First-principles data

| Formula | Symmetry | Case | Method | Remark | Result | measured |
|---|---|---|---|---|---|---|
| In6P4SbAs | Cm | +3% biaxial strain in the (010) plane | r2SCAN | - | longest distance from Sb to its first shell of neighbours 2.828 Å; strain normal to the (010) plane -1.793 % | - |
| Sr$_2$Sn | Fm$\bar{3}$m, no. 225 | - | SCAN | - | hole mass (harmonic mean over directions) 0.551 m_e | - |
| MgCdZn2Se4 | R3m | - | r2SCAN | - | lowest optical phonon at the zone centre (negative if imaginary) 33.07 cm⁻¹; mean electronic relative permittivity 5.846; long-wavelength refractive index (mean over directions) 2.418 | - |
| TaRuRhGa | F$\bar{4}$3m, no. 216 | - | HSE06 | - | volume 15 Å³/atom | - |
| SrPbSn$_2$O$_6$ | R3, no. 146 | - | r2SCAN | without LO-TO splitting | highest zone-center phonon frequency 611 cm-1 | - |
| Li2SiS3 | Cmc21 | at 2 GPa | r2SCAN | - | calculated smallest direct gap 3.707 eV | - |
| 15R-zinc sulphide | R3m, no. 160 | (0001)-plane biaxial strain: +4.5% | PBEsol | - | volume 20 Å³/atom | unstrained ZnS (15-layer polytype, R3m): volume 19.85 Å³/atom (diffraction) |
| Zr2PtH2 | I4/mmm | - | SevenNet-0 (machine-learned potential) | - | formation energy -0.7 eV/atom | - |
| LiAgB$_2$Te$_4$ | I$\bar{4}$, no. 82 | - | HSE06 | without LO-TO splitting | highest zone-center phonon frequency 552 cm-1 | - |
| TiNiGe | Pnma, no. 62 | - | PBEsol | - | bulk modulus 174 GPa | - |
| Ca2Al2Se5 | P-3m1 | - | MACE-MPA-0+D3(BJ) (machine-learned potential) | - | lowest optical phonon at the zone centre (negative if imaginary) 33.22 cm⁻¹ | - |
| BaSrAgBi | F$\bar{4}$3m, no. 216 | - | MACE-MPA-0 (machine-learned potential) | without LO-TO splitting | highest zone-center phonon frequency 86 cm-1 | - |
| Zn3SeTe2 | P3m1 | - | PBEsol | doubtful | mean electronic relative permittivity 8.798; mean lattice thermal conductivity at 300 K 10.42 W/(m K); lattice thermal conductivity across the c axis at 300 K 10.47 W/(m K); lattice thermal conductivity along the c axis at 300 K 10.31 W/(m K); mean lattice thermal conductivity at 300 K with a single isotope of each element 10.80 W/(m K); long-wavelength refractive index (mean over directions) 2.966 | - |
| wurtzite boron phosphide | - | - | LDA | - | energy relative to the zinc blende structure 9.98 meV/atom | - |
| CuAg$_4$In$_3$ | P$\bar{6}$m2, no. 187 | - | PBEsol | without LO-TO splitting | highest zone-center phonon frequency 205 cm-1 | - |
| Mg3CdSSeTe2 | Cm | - | r2SCAN | - | lattice constant a 8.751 Å; lattice constant b 8.736 Å; lattice constant c 7.532 Å; density 3.908 g/cm³; mean distance to the nearest neighbour 2.585 Å; β of the conventional cell 125.5 ° | - |
| Ga$_2$Al$_2$BP$_5$ | R3m, no. 160 | +1.5% (10$\bar{1}$0) biaxial strain, out-of-plane dimension fixed | GFN1-xTB (tight binding) | - | energy relative to the unstrained cell 5.164 meV/atom; mean in-plane stress, positive in tension 2.658 GPa | - |
| silicon phosphide (SiP) | P$\bar{3}$m1, no. 164 | (0001)-plane biaxial strain: -0.5% | r2SCAN50 | - | calculated smallest direct gap 4.989 eV | unstrained SiP (Cmc21): band gap 1.71 eV |
| FeB-type titanium monosilicide | - | (100)-plane biaxial strain: +0.8% | PBEsol | - | density of states within about 0.2 eV of the Fermi level 0.301 states/eV per atom; energy relative to the unstrained cell 1.733 meV/atom; mean in-plane stress, positive in tension 2.348 GPa | - |
| NaCoF$_6$ | R$\bar{3}$, no. 148 | same cell size and shape as NaIrF$_6$ | CHGNet 0.3.0 (machine-learned potential) | - | lowest optical phonon at the zone centre (negative if imaginary) -56.29 cm⁻¹ | - |
| VAgGa | P4/nmm, no. 129 | - | HSE12 | - | calculated band gap 0.0 eV | - |
| Sc$_2$O | I4$_1$/amd, no. 141 | - | r2SCAN | - | formation energy -2.2 eV/atom | - |
| GaAl$_2$InAs$_2$PSb | Pm, no. 6 | - | BEEF-vdW | - | highest zone-centre vibration of the computed cell 390.3 cm⁻¹; energy of mixing from GaAl3As2PSb and GaIn3As2PSb in the Pm structure 3.334 meV/atom | - |
| hexagonal lithium peroxide | - | - | HSE06+BSE | - | binding energy of the lowest direct exciton 2.542 eV; energy of the lowest bright exciton 3.565 eV | - |